Calculated properties

crystal & symmetry & system & observed & functional & result \\
\hline
Tl2HfCl4Br2 & C2/m & - & - & HSE06 hybrid DFT & calculated minimum vertical band gap 4.794 eV; harmonic mean of the directional hole effective masses 1.484 m_e \\
ScGeNO2 & Imma & - & - & r2SCAN meta-GGA & calculated minimum vertical band gap 1.574 eV \\
Ga3VO7 & R3m & - & - & HSE06 hybrid DFT & calculated minimum vertical band gap 5.132 eV; harmonic mean of the directional hole effective masses 1.885 m_e \\
Rb$_{2}$TaSBr$_{5}$ & I4mm & keeping the Cs$_{2}$TaSBr$_{5}$ lattice & - & CAM-B3LYP & calculated minimum vertical band gap 5.908 eV \\
C$_{12}$H$_{24}$N$_{2}$S$_{2}$ & P$\bar{1}$ & at a pressure of 3 GPa & - & evGW0@r²SCAN & calculated minimum vertical band gap 4.485 eV \\
cadmium mercury magnesium selenide (CdHg$_{3}$MgSe$_{5}$) & Imm2 & at a pressure of 3 GPa & - & B3LYP & calculated minimum vertical band gap 1.073 eV; optical transition energy (median) 5.327 eV \\
C$_{8}$H$_{6}$O$_{4}$S$_{2}$W & P$\bar{1}$ & - & - & optB86b-vdW & calculated minimum vertical band gap 1.945 eV \\
NiAs-type MgTe & - & under uniaxial strain of -1% in the [1$\bar{1}$00] direction & unstrained MgTe (zincblende, F-43m): band gap = 3.4 eV (direct, low temperature) & SCAN0 & calculated minimum vertical band gap 3.948 eV; ΔE vs. the undeformed cell 0.602 meV per atom; axial stress under uniaxial loading (tensile positive) -0.713 GPa \\
chalcopyrite ZnSiP$_{2}$ & - & under biaxial strain of -0.8% in the (110) plane & unstrained ZnSiP2 (I-42d): smallest direct gap = 3.03 eV (80 K, thermoreflection) & evGW0@r²SCAN & calculated minimum vertical band gap 1.970 eV \\
Sb$_{2}$Se$_{2}$Te & R$\bar{3}$m & under uniaxial strain of +1% in the [11$\bar{2}$0] direction & - & TASK & calculated minimum vertical band gap 0.977 eV \\
In7GaSe4S4 & P3m1 & - & - & CAM-B3LYP & calculated minimum vertical band gap 3.775 eV \\
In$_{3}$AlNAs$_{3}$ & P3m1 & under biaxial strain of +1.2% in the (0001) plane & - & r²SCANh & calculated minimum vertical band gap 0.239 eV \\
beryllium zinc selenide (BeZnSe$_{2}$) & Cm & under uniaxial strain of +0.8% in the [010] direction & - & DFT (PBEsol) & calculated minimum vertical band gap 2.377 eV \\
C$_{10}$H$_{10}$O$_{4}$S$_{2}$ & P$\bar{1}$ & at a pressure of 8 GPa & - & HSE06+D3 & calculated minimum vertical band gap 3.828 eV; harmonic mean of the directional hole effective masses 0.987 m_e \\
SiGe$_{4}$ & R$\bar{3}$m & - & Si0.2Ge0.8 (hexagonal (lonsdaleite, 2H) random alloy, P63/mmc): band gap = 0.57 eV (nanostructure, 4 K, photoluminescence) & DFT (PBEsol) & calculated minimum vertical band gap 0.171 eV \\
Al$_{5}$P$_{2}$As$_{2}$Sb & R3m & keeping the Ga$_{5}$P$_{2}$As$_{2}$Sb lattice & - & rSCAN & calculated minimum vertical band gap 1.165 eV \\
CuGaSTe & R3m & - & - & HSE06+D3(BJ) & calculated minimum vertical band gap 1.319 eV \\
K$_{3}$BSb$_{2}$ & C2/c & - & - & DFT (PBEsol) & calculated minimum vertical band gap 1.305 eV \\
B1 InN & - & - & InN (P63mc): band gap = 0.7 eV (300 K, direct) & r²SCAN+SOC & calculated minimum vertical band gap 1.228 eV \\
Hg$_{2}$Cd$_{3}$S$_{4}$Se & I$\bar{4}$m2 & - & - & HSE06 hybrid DFT & calculated minimum vertical band gap 1.255 eV \\
sodium selenide (Na$_{2}$Se$_{5}$) & C2/m & shear strain of +1.5% between the [001] and [010] directions & - & TASK & calculated minimum vertical band gap 1.424 eV \\
magnesium tin oxide (MgSnO$_{3}$) & P4mm & keeping the MgTiO$_{3}$ lattice & - & r²SCAN+D3(BJ) & calculated minimum vertical band gap 2.517 eV \\
SnClI & Pnma & +1% strain along [010], no Poisson relaxation & - & HSE06@PBE & calculated minimum vertical band gap 3.117 eV \\
sodium gold chloride (Na$_{5}$AuCl$_{4}$) & C2/m & - & - & HSE06 hybrid DFT & calculated minimum vertical band gap 3.263 eV \\